{"compound": "Pt4NiHg", "space_group": "P4/mmm, No. 123", "method": "r2SCAN", "calculated VBM–CBM gap [eV]": 0.00}
{"compound": "ZrB12", "space_group": "Fm-3m", "system": "+2.4% biaxial strain in the (111) plane, other dimensions held", "method": "HSE06", "calculated VBM–CBM gap [eV]": 0.00, "lab value": "unstrained ZrB12 (Fm-3m): band gap = 0 eV (a metal, no gap)"}